Computed values

formula  space group  case  method  remark  result  expt.
CrTaC2  P-6  -  PET-OMat-S (machine-learned potential)  -  bulk modulus B0 294 GPa  -
Li2CuMoWO8  P1  neutral Cu-on-Li antisite (site 2 of 2), 26-atom cell  DFT (PBEsol)  doubtful: the moment doesn't fit the electron count, so bands are partly filled on this k-mesh  calculated largest eigenvalue gap in the neighborhood of the Fermi level 1.352 eV; calculated energy separation between the highest filled and lowest empty states 0.000 eV  -
GeSi2N4  Imma  -  hybrid DFT (HSE06)  -  calculated largest eigenvalue gap in the neighborhood of the Fermi level 3.114 eV; calculated energy separation between the highest filled and lowest empty states 3.114 eV  -
Mg5ZnO6  Cm  neutral vacancy on the Mg sublattice (site 4 of 5), 36-atom supercell, referenced to the pure elements  DFT (r2SCAN)  -  energy of formation 8.75 eV  -
1T-PtTe2  -  -  DFT (PBE)  -  E_f -0.40 eV per atom  formation enthalpy -14 kcal/mol (298 K)
PdPt2Ni12  C2/m  -  DFT (PBE)  -  magnetic moment 0.59 μB/atom  -
PdAs2  Pa-3  substitutional S on the As site, S doping level: 12.5%  DFT (LDA)  -  average DOS within approximately ±0.4 eV of the Fermi level 0.326 states/eV per atom  -
ScInN2  P3m1  (11-20) surface, 5.3 Å film  B3LYP+D3(BJ)-ATM  -  valence band maximum below the vacuum level 5.13 eV  -
TiSSe  -  neutral Se-on-S antisite in a sheet, periodic cell with 36 atoms  DFT (LDA)  -  WF 5.67 eV  -
Ir2Co3  Immm  -  BLYP  -  average DOS within approximately ±0.2 eV of the Fermi level 1.302 states/eV per atom; spin polarization near the Fermi level -27.19 %; maximum local spin moment 1.613 μ_B  -
ordered Ba0.75Sr0.25  P6_3/mmc  neutral H in an interstitial position, periodic cell with 24 atoms  DFT (PBE)  -  average DOS within approximately ±0.4 eV of the Fermi level 1.215 states/eV per atom  -
β-H2CdO2  -  -  r2SCAN+D3(BJ)  -  length of lattice vector a 3.512 Å; c lattice constant 4.565 Å  a = 3.475, c = 4.67 Å
Ga2AlAsSb2  P3m1  -  DFT (PBEsol)  -  Voigt–Reuss–Hill shear modulus 30.99 GPa; Young's modulus (Voigt–Reuss–Hill average) 78.75 GPa; C11 101.8 GPa; C12 37.71 GPa; C13 30.79 GPa; C33 113.0 GPa  -
Ge2BiSbTe5(010)  Cm  6.0 Å slab  DFT (PBEsol)  -  electron affinity 3.87 eV  -
BN  P-6m2  atomically thin sheet, 1 ML  hybrid DFT (HSE06)  -  calculated band gap 5.63 eV  BN (P-6m2): optical gap 6.15 eV (nanostructure, 1 layer, 4 K, deep-UV reflectance contrast)
zinc-blende InP  F-43m  (110) surface, 16.6 Å film  HSE06@PBE  -  calculated band gap 1.68 eV  bulk InP (sphalerite, F-43m): band gap 1.35 eV (at Γ)
monoclinic Cu2GeS3  Cc  (010) surface, 11.3 Å film  DFT (LDA)  -  valence band maximum below the vacuum level 5.30 eV  -
L12 MnPt3  Pm-3m  -  DFT (PBEsol)  -  magnetic moment 1.05 μB/atom  saturation moment per atom 1.03 μB (Cu3Au type, 77 K)
Ba3HfTi2O9  Cmm2  substitutional P on the O site (next to 2 Hf), 1 out of 18  DFT (PBEsol)  -  net μ_spin per cell 1 μ_B; maximum local spin moment 0.377 μ_B  -
MgAlInTiN4  P3m1  neutral vacancy on the N sublattice (next to 1 Al, 1 In and 3 Mg), periodic cell with 32 atoms  DFT (PBE)  doubtful  net μ_spin per cell 0.042 μ_B; maximum local spin moment 0.013 μ_B  -
Ag2GeS3(010)  Cmc2_1  10.6 Å slab  HSE06@PBE  -  calculated smallest direct gap 2.002 eV  bulk Ag2GeS3 (Cmc21): smallest direct gap 2.13 eV (powder, UV-vis diffuse reflectance)
Sn2SiGeO8  Imm2  -  DFT (PBEsol)  -  bulk modulus B0 209 GPa  -
alpha-Si3N4  -  substitutional S on the N site (site 1 of 4), 1 out of 16  DFT (LDA)  doubtful  net μ_spin per cell 0.033 μ_B; maximum local spin moment 0.002 μ_B  -
TiMo7N8  P3m1  neutral vacancy on the N sublattice (site 3 of 4), 32-atom supercell, referenced to the pure elements  PET-MAD-S 1.6 (machine-learned potential)  -  energy of formation 2.12 eV  -
Ge2SSe  -  neutral S-on-Se antisite in a sheet, 32-atom cell  DFT (PBE)  -  valence band maximum below the vacuum level 4.73 eV  -
CeIr2P2(100)  P4/nmm  8.2 Å slab  DFT (PBEsol)  -  WF 4.09 eV  -
LiMg2(10-10)  R32  7.9 Å slab  DFT (LDA)  -  WF 2.91 eV  -
Al2BAs3  P3m1  neutral vacancy on the Al sublattice (site 1 of 2), periodic cell with 24 atoms  DFT (PBEsol)  -  average outward displacement of the defect's nearest neighbors -0.287 Å; largest displacement of a host atom 0.324 Å  -
Mg4Ag3Au  Im-3m  -  DFT (PBEsol)  -  average DOS within approximately ±0.4 eV of the Fermi level 0.280 states/eV per atom  -
SnSb2Te4  R-3m  atomically thin sheet, 1 ML  rev-vdW-DF2  -  cleavage energy Ecl 0.33 J/m2  -
ZrTi2N3(110)  I4/mmm  4.4 Å slab  DFT (r2SCAN)  -  average DOS within approximately ±0.2 eV of the Fermi level 0.502 states/eV per atom  -
SiC4  R3m  neutral C vacancy (site 1 of 8), 40-atom cell  DFT (PBE)  -  average outward displacement of the defect's nearest neighbors 0.183 Å; largest displacement of a host atom 0.243 Å  -